[DFT-PBEsol] YScInN₃ (yttrium scandium indium nitride) (Imm2), neutral vacant scandium site, simulation box of 30 atoms (remark: doubtful: the moment doesn't fit the electron count, so bands are partly filled on this k-mesh): net spin moment of the cell = 1.399 μB, largest spin moment on one atom = 0.148 μB
[DFT (LDA)] Zr₂MoWO₁₀ (zirconium molybdenum tungsten oxide) (Cm), substitutional nitrogen on the oxygen site (site 7 of 8), dopant: N, 10%: net spin moment of the cell = 1 μB, largest spin moment on one atom = 0.389 μB
[PET-OMat-S (machine-learned potential)] intermetallic Cu₃Sn (Pmmn): volume = 14 Å³/atom; vs measured: volume 14.05 Å³/atom (diffraction)
[rev-vdW-DF2] tungsten telluride (Pmn2₁), 2D sheet, 1 layer thick: energy of formation = 0.0 eV/atom